Computed values

Sc3MoN4 (Pm-3m)
functional: HSE06 hybrid DFT
calculated minimum direct band gap: 0.82 eV
calculated SOC-corrected band gap: 0.78 eV
D$_{calc}$: 5.46 g cm⁻³
energy relative to competing phases: 34 meV atom⁻¹

stannite-type Cu₂HgSnTe₄
functional: HSE06 hybrid DFT
calculated minimum direct band gap: 0.39 eV

orthorhombic Na$_5$YO$_4$ (Pbca)
functional: HSE06 hybrid DFT
calculated minimum direct band gap: 3.93 eV

tetragonal Cr$_2$TeO$_6$ (P4$_2$/mnm)
functional: HSE06 hybrid DFT
calculated minimum direct band gap: 3.46 eV

Ag₂HgSnTe₂Se₂ (C2)
functional: HSE06+D3
calculated minimum direct band gap: 0.52 eV
calculated SOC-corrected band gap: 0.35 eV
D$_{calc}$: 6.73 g cm⁻³
energy relative to competing phases: 56 meV atom⁻¹

CaGe2O5 (P-1)
functional: HSE06 hybrid DFT
calculated minimum direct band gap: 4.65 eV
calculated SOC-corrected band gap: 4.62 eV

monoclinic Ga$_2$S$_5$ (C2/m)
functional: HSE06 hybrid DFT
calculated minimum direct band gap: 2.56 eV
calculated SOC-corrected band gap: 2.13 eV

Zn3SeS2 (Cc)
functional: r2SCAN meta-GGA
calculated minimum direct band gap: 2.37 eV

tetragonal SrCu$_2$GeS$_4$ (I-42m)
functional: HSE06 hybrid DFT
calculated minimum direct band gap: 1.84 eV
calculated SOC-corrected band gap: 1.84 eV
expt.: SrCu2GeS4 (trigonal): band gap = 2.8 eV

β-NaFeO2-type LiGaSe$_2$
functional: HSE06 hybrid DFT
calculated minimum direct band gap: 3.26 eV
expt.: band gap = 3.13 eV (295 K, optical transmittance)

orthorhombic GaAlN$_2$ (Pna2$_1$)
functional: HSE06 hybrid DFT
calculated minimum direct band gap: 4.44 eV
calculated SOC-corrected band gap: 4.44 eV

HoBiS3 (R3c)
functional: HSE06 hybrid DFT
remark: 4f levels left out
calculated minimum direct band gap: 2.53 eV

orthorhombic BaMgTe$_2$O$_7$ (Ama2)
functional: HSE06+D3
calculated minimum direct band gap: 4.11 eV
calculated SOC-corrected band gap: 4.09 eV
D$_{calc}$: 5.85 g cm⁻³
energy relative to competing phases: -11 meV atom⁻¹

orthorhombic Ba$_2$BiInSe$_5$ (Cmc2$_1$)
functional: HSE06 hybrid DFT
calculated minimum direct band gap: 2.09 eV

orthorhombic MgZnTeSe (I2$_1$2$_1$2$_1$)
functional: HSE06 hybrid DFT
calculated minimum direct band gap: 2.43 eV
calculated SOC-corrected band gap: 2.18 eV

CuZn2AlSe4 (I-42m)
functional: HSE06 hybrid DFT
calculated minimum direct band gap: 2.25 eV

monoclinic TeSO$_4$ (Cc)
functional: HSE06 hybrid DFT
calculated minimum direct band gap: 4.65 eV
D$_{calc}$: 3.97 g cm⁻³
energy relative to competing phases: 95 meV atom⁻¹

cubic Ba$_4$TiSb$_4$ (P-43n)
functional: HSE06 hybrid DFT
calculated minimum direct band gap: 1.45 eV
calculated SOC-corrected band gap: 1.30 eV

Ba2OSe (P4/nmm)
functional: HSE06 hybrid DFT
calculated minimum direct band gap: 3.03 eV
calculated SOC-corrected band gap: 2.92 eV

triclinic Sr$_3$Al$_3$N$_5$ (P-1)
functional: HSE06 hybrid DFT
calculated minimum direct band gap: 3.55 eV

PbSeO3 (P21/m)
functional: HSE06 hybrid DFT
calculated minimum direct band gap: 4.03 eV
expt.: band gap = 3.17 eV

LiCuAl2Te4 (I-4)
functional: HSE06 hybrid DFT
calculated minimum direct band gap: 2.58 eV
calculated SOC-corrected band gap: 2.36 eV

trigonal BaSb$_2$O$_6$ (P-31m)
functional: HSE06 hybrid DFT
calculated minimum direct band gap: 4.90 eV
calculated SOC-corrected band gap: 4.80 eV

CuAl7W12O48 (P1)
functional: PBE0
calculated minimum direct band gap: 3.26 eV
D$_{calc}$: 5.05 g cm⁻³
energy relative to competing phases: 23 meV atom⁻¹